{"compound": "CaCuSi", "space_group": "P6_3/mmc", "method": "r²SCAN+rVV10, from the optical spectrum", "Drude plasma frequency [eV]": 5.18}
{"compound": "Li3Ba2F7", "space_group": "P-421m", "method": "r²SCAN", "static εr": 6.7}
{"compound": "BaSrBe2Si2", "space_group": "P-6m2", "method": "r²SCAN", "theoretical density [g/cm^3]": 3.62, "cohesive energy of the solid [eV/atom]": 3.73, "DOS at the Fermi level [per eV per atom]": 0.316}
{"compound": "CaSnO3", "space_group": "R-3", "method": "HSE06", "computed bandgap energy [eV]": 4.85, "observed": "band gap 4.4 eV (powder, optical absorption)"}
{"compound": "CaPa2N4", "space_group": "Pnma", "method": "r²SCAN", "average volume per atom [A^3/atom]": 15.0}
{"compound": "La2CuFeO6", "space_group": "I4/m", "method": "r²SCAN+U", "net magnetization [μB/atom]": 0.30}
{"compound": "KLiSiF6", "space_group": "F-43m", "method": "r²SCAN, of the electrons alone, at long wavelengths", "n_max − n_min": 0.000, "index of refraction (n)": 1.379}
{"compound": "Na2S", "space_group": "P-62m", "system": "temperature: 300", "method": "Boltzmann equation in PET-MAD (on a structure that the potential relaxed and DFT didn't)", "average κL at 300 K (MLIP, BTE) [W/m·K]": 1.50, "κL along the highest-κL direction (BTE, MLIP, 300 K) [W/m·K]": 1.70, "Boltzmann-transport lattice thermal conductivity κl along the poorest-conducting direction at 300 K from a machine-learned force field [W/m·K]": 1.30, "κph anisotropy ratio (max/min, 300 K, MLFF + BTE)": 1.29, "mean phonon thermal conductivity κph at 300 K for isotopically pure material (Boltzmann transport, machine-learned force field) [W/m·K]": 1.50, "mean frequency-normalised phonon linewidth at 300 K from MLIP-based Boltzmann transport [%]": 5.5}
{"compound": "Pt2CuAu", "space_group": "R-3m", "method": "GGA-PBEsol", "ρph(300 K) along the most conductive axis [μΩ-cm]": 3.64, "ratio of the largest to the smallest principal resistivity": 1.13, "electron-phonon resistivity at 77 K in the Ziman approximation [μΩ-cm]": 0.68, "temperature coefficient of resistivity (TCR) due to electron-phonon scattering at 300 K [% per K]": 0.352, "Drude relaxation time at 300 K [fs]": 27.8, "unscreened plasma energy ħω_p calculated with the PBEsol functional [eV]": 6.82}
{"compound": "Li4SiO4", "space_group": "P42/m", "method": "r²SCAN", "static εr": 7.1}
{"compound": "LaSBr", "space_group": "Pmn21", "method": "GGA-PBE", "remark": "without LO-TO splitting", "maximum zone-center phonon frequency (no LO-TO splitting) [1/cm]": 251}
{"compound": "Hg2PO3F", "space_group": "P1", "method": "vdW-DF3-opt2", "average volume per atom [A^3/atom]": 17.9, "observed": "Hg2PO3F (Ibam): volume 17.48 Å³/atom (298 K, diffraction)"}
{"compound": "Li15Mg6Cu15Sb4", "space_group": "P-3m1", "method": "r²SCAN, from the optical spectrum", "Drude plasma frequency [eV]": 3.25}
{"compound": "La2GeMoO8", "space_group": "I-4", "method": "HSE06", "computed bandgap energy [eV]": 3.92}
{"compound": "NaBi(CO3)2", "space_group": "C2/c", "method": "HSE06", "remark": "without LO-TO splitting", "maximum zone-center phonon frequency (no LO-TO splitting) [1/cm]": 1538}
{"compound": "TiO(SeO3)", "space_group": "P2_1/c", "method": "HSE06", "E_form [eV/atom]": -1.89}
{"compound": "CsMn2P2", "space_group": "I4/mmm", "method": "r²SCAN", "transport spin polarization [%]": 0.0, "minimum directional plasma frequency [eV]": 0.58, "ħω_p (largest principal component) [eV]": 1.95, "product of bulk resistivity and electron mean free path [10⁻¹⁶ Ω m²]": 36.9, "ρ × λ (best axis) [10⁻¹⁶ Ω m²]": 26.1, "resistivity scaling figure of merit ρ0 × λ (worst axis) [10⁻¹⁶ Ω m²]": 220.0}
{"compound": "wurtzite BeO", "method": "G0W0 from r²SCAN", "minimum direct band gap Eg (G0W0 on r2SCAN) [eV]": 11.18, "lowest direct bandgap relative to the fundamental bandgap (one-shot GW from r2SCAN) [eV]": 0.00, "observed": "band gap 10.6 eV"}
{"compound": "NbW", "space_group": "Cmme", "method": "r²SCAN, from the Fermi surface", "mean free-carrier plasma frequency ωpl [eV]": 7.10}
{"compound": "K2BeB2O5", "space_group": "C2", "method": "r²SCAN", "computed direct gap Eg^dir [eV]": 4.46}
{"compound": "CaCuH3", "space_group": "Pm-3m", "method": "GGA-PBE", "theoretical density [g/cm^3]": 3.74, "energy above the convex hull of competing phases [meV per atom]": 44, "cohesive energy of the solid [eV/atom]": 2.74, "DOS at the Fermi level [per eV per atom]": 0.04}
{"compound": "La6InGa", "space_group": "P4/mmm", "method": "linear response in PBEsol", "λep": 1.82}
{"compound": "PaRu2Ga", "space_group": "Fm-3m", "method": "r²SCAN", "average volume per atom [A^3/atom]": 17.1}
{"compound": "SbBO3", "space_group": "P2_1", "method": "r²SCAN+rVV10", "remark": "without LO-TO splitting", "maximum zone-center phonon frequency (no LO-TO splitting) [1/cm]": 1380}
{"compound": "Na2PtBr4", "space_group": "P4/mmm", "method": "rev-vdW-DF2", "average volume per atom [A^3/atom]": 28.1}
{"compound": "Sr3WN4", "space_group": "P-421c", "method": "HSE06", "computed direct gap Eg^dir [eV]": 3.35}
{"compound": "CaIn2As2", "space_group": "P6_3/mmc", "method": "r²SCAN+rVV10", "theoretical density [g/cm^3]": 5.27, "energy above the convex hull of competing phases [meV per atom]": -52, "cohesive energy of the solid [eV/atom]": 3.50}
{"compound": "RaPb3", "space_group": "P6_3/mmc", "method": "GGA-PBEsol", "average volume per atom [A^3/atom]": 34.6}
{"compound": "BiPSeS3", "space_group": "P-1", "method": "r²SCAN+D4", "energy cost of exfoliation per unit area (ΔE_exf) [meV Å⁻²]": 12.9}
{"compound": "NbW3", "space_group": "Fm-3m", "method": "GGA-PBEsol", "thermal pressure coefficient at 300 K (PBEsol) [MPa/K]": 3.93, "abs(mean αL) (PBEsol, 300 K) [10⁻⁶/K]": 4.6}
{"compound": "Tl2I3Br", "space_group": "P4/mmm", "method": "r²SCAN+rVV10", "minimum optical phonon frequency at q = 0 [1/cm]": 5, "highest zone-centre vibrational frequency including the LO shift [1/cm]": 176}
{"compound": "BaN2", "space_group": "P3121", "system": "wavelength: 633, thickness: 10", "method": "r²SCAN", "CIELAB yellow-blue coordinate b*": 35, "CIELAB chroma C*ab": 36, "solar-weighted absorptance of a planar surface [%]": 35, "luminous transmittance in daylight (10 nm film) [%]": 94, "width of the hyperbolic energy window [eV]": 1.12, "polarization-dependent reflectance difference (633 nm) [points]": 79}